Calculated properties

Compound	Space group	System	measured	Theory	Remark	Calculated minimum direct band gap [eV]
CsClF2	C2/m	-	-	r2SCAN meta-GGA	-	4.286
TeO2	C2	6 GPa	TeO2 (alpha-TeO2 (paratellurite), P41212) at ambient pressure: smallest direct gap 3.79 eV (powder, diffuse reflectance spectroscopy)	DFT (PBEsol)	-	2.661
wurtzite BP	P6_3mc	uniaxial strain ε = +1% along [11-20]	BP (F-43m): smallest direct gap 4.25 eV (film, photo- and electroreflectance)	rMGGAC	-	3.058
GaN (gallium nitride)	P4_2/mnm	12 GPa	GaN (hexagonal, P63mc) at ambient pressure: band gap 3.4 eV	DFT (PBEsol)	-	2.249
MgY2HfO6 (magnesium yttrium hafnium oxide)	R-3	constrained to the MgLa2HfO6 lattice	-	HSE06 hybrid DFT	-	5.812
pyrite-type RuS2	Pa-3	-	smallest direct gap 1.85 eV	DFT (PBEsol)	-	0.760
BaPtAs2O8	C2/m	-	-	TPSSh	-	2.867
ordered Ga0.4Al0.6As	Cm	uniaxial strain ε = -0.8% along [100]	-	DFT-LDA	-	1.330
BeCd3S2Se2	R3m	under biaxial strain of -0.5% in the (10-10) plane	-	evGW0@r2SCAN	-	2.016
ordered AgInSe0.5S1.5	C2	under biaxial strain of +0.5% in the (001) plane	-	GW (G0W0 from PBE)	-	0.998
RbBrCl2	P6_3/mmc	-	-	HSE06 hybrid DFT	-	3.800
SrCaAuSb (strontium calcium gold antimonide)	F-43m	-	-	HSE06 hybrid DFT	-	0.702
Ag5BiF8 (silver bismuth fluoride)	C2/m	constrained to the Ag5InF8 lattice	-	M06-SX	-	3.588
ordered Hg0.75Zn0.25S0.25Te0.75	R3m	-	-	evGW0@r2SCAN	-	0.420
Al3NP2	P6_3mc	-	-	HSE06 hybrid DFT	-	0.912
SrGa2P2 (strontium gallium phosphide)	R-3m	-	-	optB88-vdW	doubtful: the gap is so narrow that the bands may be crossed or inverted	0.141